Computed values

Task: estimate the revPBE result for the (100) PdNiSi2 surface (Pmn2_1, no. 31) (d_slab = 5.1 Å).
Answer: work function 4.27 eV

Experiment gives CaF2 (Fm-3m) a volume of 13.59 Å³/atom (diffraction).
Task: estimate the PW91 result for fluorite calcium fluoride.
Answer: volume 13.8 Å³/atom

Task: estimate the DFT (PBEsol) result for the (010) HfZrSi2 surface (P2_1/c, no. 14) (d_slab = 13.8 Å).
Answer: surface energy 2.65 J/m2

In the lab, NiSi (Pnma) shows a work function of 4.84 eV (approximate value).
Task: estimate the DFT (LDA) result for the (001) MnP-type nickel monosilicide surface (Pnma, no. 62) (d_slab = 8.4 Å).
Answer: work function 4.55 eV

Task: estimate the DFT (LDA) result for neutral aluminum on the platinum site (Al_Pt) in RuCo2PtAl4 (Cmmm, no. 65) (32-atom supercell at -1.5% (001) epitaxial strain ({100} in tetragonal indexing), pure-element chemical potentials) (remark: doubtful: it includes the strain energy of another functional's geometry).
Answer: formation energy 1.95 eV

Q: What does DFT (LDA) give for the (001) manganese disulfide surface (Fd-3m, no. 227) (d_slab = 9.3 Å) (remark: doubtful: it includes the strain energy of another functional's geometry)?
A: The surface energy is 0.74 J/m2.

Task: estimate the DFT (PBE) result for In3AlGa2P2As4 (C222, no. 21) (remark: doubtful: the gap is so narrow that the bands may be inverted).
Answer: electron effective mass 0.03 m_e

Q: What does DFT (PBEsol) give for the (11-20) TiMoAlC surface (P-3m1, no. 164) (d_slab = 4.5 Å)?
A: The surface energy is 2.79 J/m2.

Task: estimate the DFT (PBE) result for GaScAl2N4 (Pm).
Answer: density 3.937 g/cm³, mean distance to the nearest neighbour 1.929 Å, lattice constant a 5.126 Å, lattice constant b 3.246 Å, lattice constant c 5.695 Å and β of the conventional cell 90.09 °

As measured, CuSe2 (Pnnm) has a volume of 19.43 Å³/atom (diffraction).
Q: What does PET-OMAD-S (machine-learned potential) give for CuSe2 (Pnnm)?
A: The volume is 18.8 Å³/atom.

Q: What does HSE06@PBE give for the (100) t-hafnia surface (d_slab = 3.6 Å)?
A: The ionization potential is 7.43 eV.

Q: What does DFT (PBE) give for substitutional yttrium on the zirconium site (Y_Zr) in ZrTaC2 (R-3m, no. 166) (substituted fraction x = 1/7)?
A: The density of states within about 0.4 eV of the Fermi level is 0.275 states/eV per atom.

Task: estimate the rSCAN result for a neutral Sn vacancy in cubic BaSnO3 (Pm-3m) (40-atom cell, from the pure elements) (remark: doubtful: it includes the strain energy of another functional's geometry).
Answer: formation energy 11.45 eV

Q: What does hybrid DFT (HSE06) give for InAlS3 (R3c, no. 161)?
A: The calculated widest gap near the Fermi level is 2.724 eV and the calculated gap between filled and empty levels is 2.724 eV.

Task: estimate the DFT (r2SCAN) result for substitutional nickel on the platinum site (Ni_Pt) in RhPt (R-3m, no. 166) (doped with 25% nickel) (remark: doubtful).
Answer: net spin moment of the cell 2.426 μB

Q: What does r²SCAN+SOC give for neutral tantalum on the niobium site (Ta_Nb) (next to 2 As and 4 P) in TaNb3AsP3 (Pmm2, no. 25) (32-atom host supercell)?
A: The density of states within about 0.4 eV of the Fermi level is 0.208 states/eV per atom.